Sn₃ZrC₄ (P-43m), +1.5% axial strain in the [001] direction; DFT (PBEsol); volume 16 Å³/atom
In₄N₃As (Amm2), (010) biaxial strain, ε = -2%; DFT (LDA); volume 18 Å³/atom
GeSi₂O₆ (C2); MACE-MPA-0+D3(BJ) (machine-learned potential); volume 13 Å³/atom
face-centered cubic elemental ruthenium; DFT (r2SCAN); volume 14 Å³/atom [experimental value: Ru (P63/mmc): volume = 13.57 Å³/atom (diffraction)]